Q: What does DFT-r2SCAN give for Pd2IrTa (#166)?
A: The density is 16.13 g/cm³, the energy above competing phases is 61 meV/atom, the cohesive energy is 6.33 eV/atom and the states at Fermi level is 0.31 per eV per atom.

Q: What does DFT-HSE06 give for SnLuKO4 (#62)?
A: The calculated least direct gap is 3.76 eV.

Q: What does DFT-r2SCAN give for SrSnN2 (I-42d)?
A: The volume is 17.0 Å³/atom.

Task: estimate the DFT-HSE06 result for AlGa3O6 (#33).
Answer: calculated least direct gap 4.74 eV and calculated band gap with spin-orbit coupling 4.74 eV
In experiments on Al0.5Ga1.5O3 (alloy, monoclinic beta, C2/m), the band gap is 5.15 eV (film, XPS energy loss onset).

Q: What does r²SCAN+rVV10 give for rhombohedral In2ZnS4?
A: The density is 4.42 g/cm³, the energy above competing phases is 79 meV/atom and the cohesive energy is 3.50 eV/atom.
As measured, it has a density of 4.38 g/cm³ ((III)a layered polytype).

Task: estimate the r²SCAN+rVV10 result for LaRbO2 (#166).
Answer: formation energy -2.89 eV/atom

Task: estimate the r²SCAN+U, with Ce³⁺ and U = 5 eV result for CeSF (#129) (U: 5, valence: 3).
Answer: position of the highest filled 4f level by r2SCAN+U -1.8 eV and position of the lowest empty 4f level by r2SCAN+U 4.2 eV

Task: estimate the VASP (r²SCAN) result for Sb-doped Si with a dopant concentration of 7.5×10¹⁴/cm³ and −0.1% strain (remark: the next with an even envelope).
Answer: splitting to the next level 6.32 meV

Q: What does r²SCAN+rVV10 give for MnOCl (#11)?
A: The formation energy is -1.82 eV/atom.

Q: What does VASP (PBE) give for diamond NV⁻ (back-site Si) at strain ε = (+1.8, +1.8, 0)%?
A: The zero-field splitting D is 2410 MHz, the rhombic splitting E is 91.6 MHz, the contact coupling a of ¹³C at C1 is 91.4 MHz and the dipolar coupling b of ¹³C at C1 is 24.0 MHz.

Q: What does r²SCAN+rVV10 give for the (001) Bi2Zr3H4 surface (#139)?
A: The work function is 4.29 eV.

Task: estimate the DFT code (PBEsol) result for HfO2: polar orthorhombic HfO2 with 1 O, 1 Zr and 1 H added, and 1 Hf removed, in charge state −2, structure d8943a.
Answer: energy from the start 0.25 eV

Q: What does GW (G₀W₀@r²SCAN) give for perovskite SnCaO3 (start: r²SCAN)?
A: The calculated band gap is 4.76 eV.
In the lab, SnCaO3 (Pnma) shows a band gap of 4.4 eV (powder, diffuse reflectance).

Q: What does RPBE give for the (01-12) Ga2Ni2Si surface (#164)?
A: The adsorption energy of C by RPBE is 2.92 eV, the adsorption energy of O by RPBE is 0.20 eV and the adsorption energy of C less that of O by RPBE is 2.73 eV.

Task: estimate the HSE06+D3 result for GaScO2 (#160).
Answer: net magnetic moment 0.00 μB/atom

Task: estimate the DFT-PBE result for Ru2TiLu (#225).
Answer: volume 16.5 Å³/atom

Q: What does DFT-r2SCAN give for PaIr3B2 (P6/mmm) (remark: the magnetic order is undecided)?
A: The largest atomic moment is 0.78 μB, the magnetisation is 0.13 T, the size of the spin polarisation at Fermi level is 12 % and the lead of parallel spins over the best other order is -3 meV per magnetic atom.

Task: estimate the DFT-r2SCAN result for CeS (Fm-3m).
Answer: largest atomic moment 1.03 μB, magnetisation 0.00 T, size of the spin polarisation at Fermi level 0.0 % and lead of parallel spins over the best other order -13 meV per magnetic atom
As measured, it has an ordered moment of 0.57 μB (cubic, for Ce, 4.2 K).

Task: estimate the DFT-r2SCAN result for the (001) surface of CsIrGe (I4/mmm).
Answer: surface energy 0.04 J/m2

Task: estimate the HSE06+D3 result for GaCuTl2S3 (#8).
Answer: calculated band gap 1.52 eV

Task: estimate the r²SCAN+rVV10 result for the (011) Hf2N2S surface (#71).
Answer: surface energy 1.22 J/m2

Task: estimate the DFT code (PBEsol) result for Si: silicon with 2 Pd and 1 H added, in charge state −1, structure 8fac2b.
Answer: energy from the start 0.21 eV

Q: What does DFT-HSE06 give for LiAsSe2 (Cc)?
A: The calculated band gap is 1.12 eV.
Experiment gives it a band gap of 1.06 eV (powder).

Q: What does DFT-r2SCAN give for P4O6 (#217)?
A: The formation energy is -1.58 eV/atom.
In experiments on P4O6 (P21/m), the formation enthalpy is -1640.1 kJ/mol, or -1.6998 eV/atom (298 K).